Ti3HfSSe7 in Cm was studied in rVV10, where its ΔE$_{f}$ equals -1.2 eV/atom.

Within SevenNet-0 (machine-learned potential), Heusler TiRu2Al in Fm-3m is found to have a ΔE$_{f}$ of -0.8 eV/atom.

Within SCAN, NaAlTiSe4 in I-4 is found to have a volume of 29 Å³ per atom.

Within DFT (r2SCAN), cubic Ni$_{3}$AuC (nickel gold carbide) in Pm$\bar{3}$m is found to have a ΔE$_{f}$ of 0.1 eV/atom.

Within DFT (r2SCAN), tetragonal Ni$_{7}$CuN$_{2}$ (nickel copper nitride) in P4/mmm (on the lattice of Mn7CuN2) is found to have a density of states N(E) averaged over approximately E$_{F}$ ± 0.2 eV of 1.043 states/eV per atom, a spin polarisation in the vicinity of the Fermi level of -72.63 % and a maximum spin magnetic moment on a single atom of 1.169 Bohr magnetons.

Within DFT-LDA, monoclinic TaSn$_{2}$VTe$_{7}$Se in Pm (at 2 GPa) is found to have a density of states N(E) averaged over approximately E$_{F}$ ± 0.4 eV of 0.525 states/eV per atom.

Within TASK, tetragonal CsMnSb (cesium manganese antimonide) in P4/nmm is found to have a maximum spin magnetic moment on a single atom of 4.322 Bohr magnetons. Measurements on CsMnSb (P4/nmm) find an ordered moment of 4.31 μB (powder, for Mn, 10 K, neutron diffraction).

EuCo4As3 in P4/mmm was studied in MS-PBEl, where its net magnetic moment μ equals 0.9 μ_B/atom.

tetragonal V$_{3}$In intermetallic in P4/mmm was studied in DFT (r2SCAN), where its density of states N(E) averaged over approximately E$_{F}$ ± 0.2 eV equals 0.656 states/eV per atom, its average Fermi velocity equals 2.769 10⁵ m/s, its polycrystalline shear modulus in the Voigt-Reuss-Hill approximation equals 74.95 GPa, its VRH-averaged elastic modulus E equals 193.1 GPa, its elastic constant C$_{11}$ equals 259.5 GPa and its elastic constant C$_{12}$ equals 99.31 GPa.

Cd2HfZrN4 in P2/m (on the lattice of Mg2HfZrN4) was studied in DFT (PBEsol), where its average distance from each atom to its closest neighbor equals 2.193 Å and its avg. NN distance at the Cd site (6 neighbors) equals 2.333 Å.

Within hybrid DFT (HSE06), Sr2PtZn in R3m is found to have a calculated band gap of 0.0 eV.

monoclinic Mg$_{2}$BaSi$_{2}$O$_{7}$ in C2/c was studied in DFT (PBEsol), where its lowest optical phonon frequency at Γ (imaginary shown as negative) equals 58.52 cm^-1.

Within DFT (r2SCAN), SrCaTi2O6 in I-42m (on the lattice of SrCaHf2O6) is found to have an electron effective mass of 0.84 mₑ.

triclinic C$_{34}$H$_{20}$F$_{4}$O$_{2}$ in P$\bar{1}$ (at 6 GPa) was studied in PET-MAD-S 1.6+D3(BJ) (machine-learned potential), where its volume equals 8 Å³ per atom. In experiments on C34H20F4O2 (P-1) at ambient pressure, the volume is 10.09 Å³/atom (93 K, diffraction).

Within SCAN, trigonal LiTaO$_{2}$ (lithium tantalum oxide) in P3m1 (P3m1 order with 25% unlike pairs) is found to have a density of states N(E) averaged over approximately E$_{F}$ ± 0.4 eV of 0.281 states/eV per atom.

Within DFT (PBEsol), rhombohedral OsBi$_{6}$O$_{12}$ (osmium bismuth oxide) in R$\bar{3}$ is found to have a ΔE$_{f}$ of -1.3 eV/atom.